Calculated properties

According to GGA-PBEsol, CdHgZn₄S₄Se₂ (space group Cm) has a volume of 21.9 Å³ per atom.

At the GGA-PBEsol level, Al₈P₄As₃Sb (space group P3m1) (under uniaxial strain of -0.75% in the [112̄0] direction) (remark: without LO-TO splitting) shows a top optical phonon of 456 cm⁻¹.

According to r²SCAN, HfTi₃Mo₂Pt₂ (space group I4mm) has a density of 11.56 g/cm³, a mean distance to the nearest neighbour of 2.734 Å, a lattice constant a of 4.549 Å, a lattice constant c of 12.55 Å, a mean distance from Hf to its 14 nearest neighbours of 2.961 Å and a mean distance from Ti to its 14 nearest neighbours of 2.943 Å.

According to GGA-PBEsol, LaPtGe3 (space group I4mm) (remark: without LO-TO splitting) has a top optical phonon of 238 cm⁻¹.

At the TM level, V₂Fe (space group Fddd) (remark: doubtful: it includes the strain energy of another functional's geometry) shows an energy of formation of 0.02 eV per atom.

At the GGA-PBEsol level, Ti₂HfSb (space group P4/mmm) shows a volume of 18.6 Å³ per atom.

According to GGA-PBEsol, Heusler LuPd₂Sn (strained +1.5% in shear between [001] and [110]) has a computed band gap of 0.00 eV. Measurements on unstrained LuPd2Sn (Fm-3m) find a band gap of 0 eV (a metal, no gap).

At the r²SCAN level, Ca₂LaTaO₆ (space group R3̄) shows a volume of 14.5 Å³ per atom.